DFT results

formula	space group	system	observed	theory	remark	result
HfTa2TiO8	P2/m	under an applied pressure of 2.5 GPa	-	PBEsol+DMFT	-	long-time d-shell moment in the paramagnet (maximum over sites) 0.861 μB; maximum instantaneous local moment of a d shell 1.337 μB; m*/m_band 2.393
Rh3Pt4	Immm	under an applied pressure of 8 GPa	-	SevenNet-l3i5 (machine-learned potential)	-	mean atomic volume 15 Å3/atom
Fe5Cd	Cmmm	-	-	HSE06	-	D(E) averaged from about 0.2 eV below to about 0.2 eV above E_F 0.378 states/eV per atom; spin polarisation in the vicinity of the Fermi level -37.83 %; largest local magnetic moment (spin contribution) 3.274 μB
Al5P4Sb	R3m	-	-	HSE06	-	calculated band gap 0.6 eV
MnGe	P213	-1.5% uniaxial strain along [001]	unstrained MnGe (B20, P213): ordered moment 1.81 μB (for Mn, neutron powder diffraction)	HSE12s	-	D(E) averaged from about 0.2 eV below to about 0.2 eV above E_F 0.439 states/eV per atom; spin polarisation in the vicinity of the Fermi level -45.47 %; largest local magnetic moment (spin contribution) 3.546 μB
Al6Sn5	R-3c	-	-	HSE06	-	conduction-band effective mass 0.08 mₑ
CO2	P4_2/mnm	under an applied pressure of 2 GPa	CO2 (alpha-CO2 (cubic), Pa-3): highest zone-centre phonon 2344 cm⁻¹ (film, 65 K, infrared transmission spectroscopy)	HSE06+D3	without LO-TO splitting	maximum zone-center phonon frequency (no LO-TO splitting) 2436 cm-1
Cs2NbBr4I2	I4/mmm	in the Rb2NbBr4I2 lattice	-	r2SCAN	-	mean nearest-neighbour distance 2.904 Å; mean Cs-site bond distance (CN = 12) 3.875 Å
ZrTa2Fe3	P4/mmm	-	-	EAM (force field)	-	mean atomic volume 14 Å3/atom
GaAl3P2As2	Amm2	-2.4% biaxial strain in the (010) plane, other dimensions held	-	TASK	-	calculated direct band gap 2.091 eV
Pb2Zn2SeTe3	P-4m2	-	-	GW (G0W0@HSE06)	-	absorption edge at α = 10 μm⁻¹ 1.946 eV; 589 nm reflectivity 32.66 %; index of refraction at 589 nm 3.543; optical extinction coefficient at a wavelength of 589 nm 0.637; index of refraction at 193 nm 1.350; optical extinction coefficient at a wavelength of 193 nm 2.026
TiSn2NbSe8	P3m1	-1% biaxial strain parallel to (0001)	-	r2SCAN+D3(BJ)	-	D(E) averaged from about 0.4 eV below to about 0.4 eV above E_F 0.269 states/eV per atom; E(ε) − E(0) 2.218 meV per atom; direction-averaged in-plane stress σ_ip (positive for tension) -1.520 GPa
InAl3As4	Pmm2	-	-	sX-LDA	-	calculated band gap 1.7 eV
SrAu2Ga2	P4/nmm	-	-	BEEF-vdW	doubtful: it includes the strain energy of another functional's geometry	formation energy from the elements -0.5 eV atom⁻¹
Pb2ZnHgTe4	P2/m	under an applied pressure of 4.5 GPa	-	HSE06	-	calculated band gap 0.0 eV
FePt6Ni	P4/mmm	+1% biaxial strain parallel to (001)	-	SCAN+rVV10	-	D(E) averaged from about 0.2 eV below to about 0.2 eV above E_F 0.824 states/eV per atom; largest local magnetic moment (spin contribution) 3.505 μB
Cs2LiYI6	Fm-3m	-	-	TASK	-	calculated direct band gap 4.351 eV
Ca6W2N6O	R-3	-	-	r2SCAN	-	calculated band gap 1.6 eV
La12In3Al	P4/mmm	-	-	HSE06	-	calculated band gap 0.0 eV
La4Ni8AgHgSb6	I-42m	-	-	SevenNet-0 (machine-learned potential)	-	mean atomic volume 20 Å3/atom
Fe4Ir2GaSi	P-4m2	-	-	vdW-DF-cx	-	magnetic moment per atom 1.2 μB per atom
CdHgZn4Te6	P3m1	-	-	HSE06	doubtful: it includes the strain energy of another functional's geometry	formation energy from the elements -0.5 eV atom⁻¹
MnRh2In	P4/mmm	-	-	LAK	-	D(E) averaged from about 0.2 eV below to about 0.2 eV above E_F 0.258 states/eV per atom; avg. Fermi velocity v_F 6.653 10⁵ m/s; spin polarisation in the vicinity of the Fermi level 12.00 %; largest local magnetic moment (spin contribution) 3.988 μB
Pu2Rh2In	P4/mbm	+2.4% uniaxial strain along [100]	-	HSE06	-	D(E) averaged from about 0.2 eV below to about 0.2 eV above E_F 0.446 states/eV per atom; spin polarisation in the vicinity of the Fermi level 20.11 %; largest local magnetic moment (spin contribution) 4.694 μB